{"formula": "cubic Mn₂CoAl", "sg": "F4̄3m", "case": "+1.5% biaxial strain in the (110) plane", "xc": "WC", "highest spin moment of any atom [μB]": 3.118}
{"formula": "triclinic ordered Zn₀.₄Cd₀.₂Hg₀.₄Se₀.₄Te₀.₆", "sg": "P1", "case": "P1 order with 59% unlike pairs", "xc": "HSE06 hybrid DFT", "calculated band gap Eg [eV]": 1.01}
{"formula": "Fe4IrPd3", "sg": "P4/mmm", "xc": "DFT (PBEsol)", "net magnetization [μB per atom]": 1.51}
{"formula": "Cd3BN3", "sg": "P4/mmm", "xc": "DFT (PBEsol)", "frequency of the lowest Γ-point optical mode (negative values denote imaginary frequencies) [1/cm]": 49.05}
{"formula": "monoclinic CuNi₃Sn₃", "sg": "Cm", "xc": "PET-OMat-S (machine-learned potential)", "frequency of the lowest Γ-point optical mode (negative values denote imaginary frequencies) [1/cm]": 69.09}
{"formula": "Ca3WO6", "sg": "P21/c", "expt.": "volume = 12.91 Å³/atom (diffraction)", "xc": "CHGNet 0.3.0 (machine-learned potential)", "mean atomic volume [Å³ per atom]": 13.3}
{"formula": "γ-CuBr", "sg": "F-43m", "expt.": "bulk modulus = 39 GPa (zincblende)", "xc": "GFN1-xTB (tight binding)", "bulk modulus [GPa]": 51}
{"formula": "double perovskite Ba₂ZnUO₆", "xc": "M08-HX", "calculated Eg^dir [eV]": 7.415}
{"formula": "In7GaSe5S3", "sg": "P3m1", "case": "at 3 GPa", "xc": "r2SCAN+rVV10", "calculated band gap Eg [eV]": 0.85}
{"formula": "monoclinic C₅H₅FIN", "sg": "P2₁/m", "xc": "rVV10", "calculated Eg^dir [eV]": 1.907}
{"formula": "rhombohedral Zn₅HgSSe₅", "sg": "R3", "xc": "HSE06 hybrid DFT", "crystallographic density Dx [g/cm3]": 5.614, "mean NN distance [angstrom]": 2.446, "unit-cell parameter a [angstrom]": 7.005, "lattice parameter c [angstrom]": 19.93, "average distance from the Zn site to its 4 nearest neighbors [angstrom]": 2.457}
{"formula": "rhombohedral Na₄AuI₅", "sg": "R3̄m", "xc": "HSE06 hybrid DFT", "crystallographic density Dx [g/cm3]": 4.684, "mean NN distance [angstrom]": 3.181, "unit-cell parameter a [angstrom]": 4.532, "lattice parameter c [angstrom]": 55.21, "average distance from the Au site to its 6 nearest neighbors [angstrom]": 3.072}
{"formula": "Al5P2As3", "sg": "I-4m2", "case": "at 2 GPa", "xc": "PET-MAD-S 1.6 (machine-learned potential)", "mean atomic volume [Å³ per atom]": 21.4}
{"formula": "orthorhombic ordered Si₀.₅Ge₀.₅", "sg": "Pmma", "xc": "HSE06 hybrid DFT", "energy per atom referenced to the P4322 atomic arrangement [meV per atom]": -0.093}
{"formula": "orthorhombic ordered Cd₀.₂Hg₀.₆Mg₀.₂Se", "sg": "Imm2", "xc": "PET-MAD-S 1.6 (machine-learned potential)", "enthalpy of formation [eV per atom]": -0.60}
{"formula": "monoclinic BaZrGeO₅", "sg": "C2/c", "xc": "r2SCAN meta-GGA", "conduction-band effective mass [m_0]": 0.56}
{"formula": "Fe₂AlB₂ MAB phase", "expt.": "ordered moment = 1.19 μB (powder, for Fe, 2 K, saturation magnetization per Fe atom)", "xc": "DFT (PBEsol)", "density of electronic states g(E) within roughly 0.2 eV on either side of the Fermi level [states/eV per atom]": 0.507, "spin polarisation in the vicinity of the Fermi level [%]": -11.33, "highest spin moment of any atom [μB]": 1.209}
{"formula": "monoclinic CrIBr₂", "sg": "C2", "case": "spins alternating (001) planes", "xc": "HSE12", "remark": "doubtful: it includes the strain energy of another functional's geometry", "energy difference ΔE relative to the ferromagnetically initialised solution [meV per Cr atom]": -1.11}
{"formula": "trigonal barium titanium trisulfide", "sg": "P3m1", "expt.": "BaTiS3 (hexagonal room-temperature phase, P63cm): highest zone-centre phonon = 385 cm⁻¹ (300 K, polarized Raman)", "xc": "SevenNet-l3i5 (machine-learned potential)", "remark": "without LO-TO splitting", "ω_max(Γ) [1/cm]": 357}
{"formula": "NbSnSe4", "case": "sheet, +3% biaxial strain in its plane", "xc": "r2SCAN+SOC", "density of electronic states g(E) within roughly 0.2 eV on either side of the Fermi level [states/eV per atom]": 0.480}
{"formula": "monoclinic CsHSb₂MoO₉", "sg": "P2₁/c", "xc": "r2SCAN meta-GGA", "enthalpy of formation [eV per atom]": -1.65}
{"formula": "monoclinic FeV₃P₄", "sg": "Pm", "xc": "r2SCAN meta-GGA", "remark": "doubtful", "enthalpy of formation [eV per atom]": -0.74}
{"formula": "tetragonal Sc₂Hf₂CoIrCu₂", "sg": "P4̄m2", "xc": "PET-OMat-S (machine-learned potential)", "remark": "without LO-TO splitting", "ω_max(Γ) [1/cm]": 245}
{"formula": "tetragonal FeSn₅", "sg": "I4/mcm", "xc": "r2SCAN meta-GGA", "mean atomic volume [Å³ per atom]": 24.3}